Compound; Symmetry; System; Functional; Remark; Result; measured
CuNiCo; I4mm; -; MACE-MPA-0 (machine-learned potential); -; elastic Debye temperature 440.6 K; -
Zn6TiSc5; Immm; -; HSE06; -; computed band gap 0.00 eV; -
Cd2TlFe3; P4/mmm; -; LDA; -; volume 15.2 Å³ per atom; -
Pt2SnSSe5; Cm; -; r²SCAN+D3(BJ); -; volume 22.7 Å³ per atom; -
ZnHgBe2SeTe3; Pmm2; -; PBEsol; -; bulk modulus 56 GPa; -
Au2AgCsSe2; P-1; -; HSE06; -; computed band gap 2.58 eV; -
Sr2SiPtO6; I4/m; -; N12-SX; -; computed smallest direct gap 2.238 eV; -
TiNAt; Pmmn; lattice parameters set to HfNAt values; r²SCAN+D3(BJ); -; bulk modulus 20 GPa; -
CoFeCr6B4; Amm2; -0.8% equibiaxial strain in (001); r²SCAN; -; "longest distance from B to its first shell of neighbours 2.194 Å; strain normal to the (001) plane 0.537 %"; -
AgCo4Ti3; R-3m; -; PET-OMat-S (machine-learned potential); -; "elastic constant C44 45.21 GPa; Poisson's ratio (Hill average) 0.359; longitudinal speed of sound in a polycrystal 5.446 km/s; transverse speed of sound in a polycrystal 2.557 km/s; elastic Debye temperature 362.7 K"; -
GeBiSe3; R-3; -; optPBE-vdW; -; mean electron effective mass 0.11 electron masses; -
Mn2IrO4; Imma; Imma order with 46% unlike pairs; PBEsol+DMFT; not the ground state; "largest lasting moment of a d shell in the paramagnet 4.794 μB; largest instantaneous moment of a d shell 4.815 μB"; -
AlCu4; P213; +1% equibiaxial strain in (110); PBEsol; -; "energy relative to the unstrained cell 1.599 meV/atom; mean in-plane stress, positive in tension 2.145 GPa"; -
Sc2Sb2Se3Te3; Imm2; -; PET-OMat-S (machine-learned potential); -; lowest optical phonon at the zone centre (negative if imaginary) -62.17 cm⁻¹; -
Bi2La; Pnma; -; PBEsol; -; "density 9.997 g/cm³; mean distance to the nearest neighbour 3.295 Å; lattice constant a 6.925 Å; lattice constant b 4.824 Å; lattice constant c 11.07 Å; shortest distance from Bi to another atom 3.289 Å"; -
Ru7Ge3Si; P-6m2; -; HSE06; doubtful; formation energy -0.15 eV per atom; -
IrCoV2Si2; P-4m2; -2% uniaxial strain parallel to [110]; PBEsol; doubtful: the gap is so narrow that the bands may be crossed or inverted; computed smallest direct gap 0.397 eV; -
In3NP2; P3m1; +1.6% equibiaxial strain in (0001); r²SCAN; -; "energy relative to the unstrained cell 5.093 meV/atom; mean in-plane stress, positive in tension 2.369 GPa"; -
Cu5NiCo; Cm; -; r²SCAN; -; computed band gap 0.00 eV; -
L12 SnPt3; -; +2% uniaxial strain parallel to [111]; revTPSS; -; "density of states within about 0.2 eV of the Fermi level 0.308 states/eV per atom; mean Fermi velocity 3.071 10⁵ m/s; energy relative to the unstrained cell 4.390 meV/atom; uniaxial stress, positive in tension 4.453 GPa"; -
Ni3PtFe3Mn; Cm; -; PBEsol+DMFT; not the ground state; "largest lasting moment of a d shell in the paramagnet 3.077 μB; largest instantaneous moment of a d shell 3.365 μB"; -
Cu3Ti2; P4/nmm; (001) in-plane biaxial strain of +3.6%, no out-of-plane cell relaxation; HLE17; -; "density of states within about 0.2 eV of the Fermi level 0.645 states/eV per atom; spin polarisation near the Fermi level 8.93 %; largest spin moment on one atom 0.969 μB"; -
ilmenite-type MgGeO3; R-3; +1% uniaxial strain along [0001], other dimensions held; HSE06; -; "computed smallest direct gap 6.079 eV; hole mass (harmonic mean over directions) 1.554 m_e; energy relative to the unstrained cell 0.786 meV/atom; uniaxial stress, positive in tension 3.106 GPa"; unstrained MgGeO3 (Pbca): optical gap = 5.68 eV (polycrystal, 295 K, diffuse reflectance)
NbSeSH; R3m; -3% uniaxial strain along [11-20]; HSE06+D3; -; "lattice constant a 3.339 Å; lattice constant c 19.43 Å; density 5.551 g/cm³; mean distance to the nearest neighbour 2.203 Å; shortest distance from S to its first shell of neighbours 2.476 Å; longest distance from S to its first shell of neighbours 2.580 Å"; -
Bi2Sn2Mg; R-3m; -; HSE06; -; formation energy 0.00 eV per atom; -
Cu10AlIn; P-62m; -; PET-OMat-S (machine-learned potential); -; volume 12.9 Å³ per atom; -
Sr3Al3Ge2TaO14; P321; -; r²SCAN-L; doubtful; hole mass (harmonic mean over directions) 3.111 m_e; -
C8H10BrNO; P-1; -; HSE06+D3; -; computed smallest direct gap 3.807 eV; -
BiLiCs2Cl6; Fm-3m; -; r²SCAN; -; "shear modulus (Hill average) 12.13 GPa; Young's modulus (Hill average) 30.97 GPa; elastic constant C11 37.81 GPa; elastic constant C12 15.72 GPa; elastic constant C44 12.92 GPa"; -
Zn2Pt4Sc3; C2/m; -; LDA; -; density of states within about 0.2 eV of the Fermi level 0.447 states/eV per atom; -
CO2-III; Cmce; +0.75% equibiaxial strain in (010); DD-RSH-CAM; -; computed band gap 12.46 eV; -
NbFeF6; Fm-3m; -; r²SCAN; doubtful: the run may have ended in a false, metastable or unconverged electronic or spin state; "density of states within about 0.2 eV of the Fermi level 0.603 states/eV per atom; spin polarisation near the Fermi level -100 %"; -